Computed values

Sc$_{2}$MgGeO$_{6}$ in P-3m1, +1.6% biaxial strain in (0001), no Poisson relaxation by PBEsol (remark: doubtful; without LO-TO splitting) => highest-frequency Γ mode without LO–TO splitting 745 cm-1
stannite HgCu$_{2}$GeTe$_{4}$ in I-42m by PBEsol (remark: without LO-TO splitting) => highest-frequency Γ mode without LO–TO splitting 220 cm-1
ZnLiRbF$_{6}$ in P312, uniaxially strained by +1.5% along [0001] by PBEsol (remark: without LO-TO splitting) => highest-frequency Γ mode without LO–TO splitting 462 cm-1
CuC$_{2}$NH$_{2}$Br in P-1, (010) biaxial strain, ε = -2.4% by HSE06+D3(BJ) (remark: without LO-TO splitting) => highest-frequency Γ mode without LO–TO splitting 3227 cm-1
YLiS$_{2}$ in I4$_{1}$/amd by HSEsol+SOC (remark: without LO-TO splitting) => highest-frequency Γ mode without LO–TO splitting 302 cm-1
In4GaSb5 in R3m by r²SCAN (remark: without LO-TO splitting) => highest-frequency Γ mode without LO–TO splitting 205 cm-1
Bi$_{2}$ZnCuY$_{2}$O$_{2}$ in P-4m2 by PBEsol (remark: without LO-TO splitting) => highest-frequency Γ mode without LO–TO splitting 492 cm-1
Al$_{3}$Pt$_{2}$ in P-3m1 by r²SCAN (remark: without LO-TO splitting) => highest-frequency Γ mode without LO–TO splitting 361 cm-1
Ge$_{4}$S$_{7}$O in P1 by r²SCAN (remark: without LO-TO splitting) => highest-frequency Γ mode without LO–TO splitting 789 cm-1
W$_{2}$Pd$_{2}$TiHf in Imm2, uniaxially strained by +2.25% along [010] by HSE12s (remark: without LO-TO splitting) => highest-frequency Γ mode without LO–TO splitting 278 cm-1
SrCa2Ga4 in Immm by r²SCAN (remark: doubtful: the k-mesh, or the interpolation on it, may be too coarse; without LO-TO splitting) => highest-frequency Γ mode without LO–TO splitting 209 cm-1
In$_{2}$TeS in R3m by PBEsol (remark: without LO-TO splitting) => highest-frequency Γ mode without LO–TO splitting 159 cm-1
Au$_{2}$ZrYGe$_{2}$ in P3m1 by PBEsol (remark: without LO-TO splitting) => highest-frequency Γ mode without LO–TO splitting 203 cm-1
YAsTe in P4/nmm, in the ScAsTe lattice by MACE-MPA-0 (machine-learned potential) (remark: without LO-TO splitting) => highest-frequency Γ mode without LO–TO splitting 221 cm-1
Mg2Sc2MoWO8 in C2/m, +1.5% uniaxial strain along [010] by PBEsol (remark: not the ground state; without LO-TO splitting) => highest-frequency Γ mode without LO–TO splitting 660 cm-1
Sn$_{2}$Cu$_{2}$Co in P-6m2 by PBEsol (remark: without LO-TO splitting) => highest-frequency Γ mode without LO–TO splitting 266 cm-1
magnesium tin nitride in P3m1 by PET-OMAD-S (machine-learned potential) (remark: without LO-TO splitting) => highest-frequency Γ mode without LO–TO splitting 657 cm-1
AuLaSO$_{2}$ in P2$_{1}$, (001) biaxial strain, ε = -1.2% by MACE-MPA-0 (machine-learned potential) (remark: doubtful: this method may have relaxed the cell to another structure than the given one; without LO-TO splitting) => highest-frequency Γ mode without LO–TO splitting 552 cm-1
Mn$_{3}$Al$_{2}$Nb in P4/mmm by r²SCAN (remark: without LO-TO splitting) => highest-frequency Γ mode without LO–TO splitting 297 cm-1
Co$_{5}$AlTa$_{2}$ in C222, uniaxially strained by +1.2% along [100] by PBEsol (remark: without LO-TO splitting) => highest-frequency Γ mode without LO–TO splitting 387 cm-1
Tl$_{2}$GeS in I-42d by optB88-vdW (remark: without LO-TO splitting) => highest-frequency Γ mode without LO–TO splitting 192 cm-1
IrNi in Pm-3m by r²SCAN (remark: without LO-TO splitting) => highest-frequency Γ mode without LO–TO splitting 242 cm-1
PtTiBa$_{2}$O$_{6}$ in Fm-3m by r²SCAN (remark: without LO-TO splitting) => highest-frequency Γ mode without LO–TO splitting 746 cm-1
K2YO6Br in Fm-3m by r2SCAN+D3(BJ)-ATM (remark: without LO-TO splitting) => highest-frequency Γ mode without LO–TO splitting 747 cm-1
Nb7Au in P4/mmm, at 16 GPa by PBEsol (remark: without LO-TO splitting) => highest-frequency Γ mode without LO–TO splitting 273 cm-1
In$_{2}$Au$_{2}$S$_{3}$Se in C2 by HSE06 (remark: without LO-TO splitting) => highest-frequency Γ mode without LO–TO splitting 346 cm-1
kesterite Cu2ZnSnSe4 in I-4, +0.5% biaxial strain in the (100) plane by PET-OMat-S (machine-learned potential) (remark: without LO-TO splitting) => highest-frequency Γ mode without LO–TO splitting 209 cm-1 [observed: unstrained Cu2ZnSnSe4 (I-4): highest zone-centre phonon 236 cm⁻¹ (powder, Raman)]
MgAgInSn in P3m1 by PBEsol (remark: without LO-TO splitting) => highest-frequency Γ mode without LO–TO splitting 201 cm-1
CsCl$_{2}$ in C2/m by r²SCAN (remark: without LO-TO splitting) => highest-frequency Γ mode without LO–TO splitting 341 cm-1
SnSr$_{6}$GeNF in F-43m, in the Sr$_{6}$SnPbNF lattice by SevenNet-0+D3(BJ) (machine-learned potential) (remark: without LO-TO splitting) => highest-frequency Γ mode without LO–TO splitting 343 cm-1
SiGe in P3m1, (0001) biaxial strain, ε = +4.5% by PET-MAD-S 1.6 (machine-learned potential) (remark: without LO-TO splitting) => highest-frequency Γ mode without LO–TO splitting 404 cm-1 [observed: Si0.5Ge0.5 (diamond-type random alloy, Fd-3m): highest zone-centre phonon 490 cm⁻¹ (film, 300 K, Raman scattering)]
WAu5 in R32 by SevenNet-0 (machine-learned potential) (remark: without LO-TO splitting) => highest-frequency Γ mode without LO–TO splitting 133 cm-1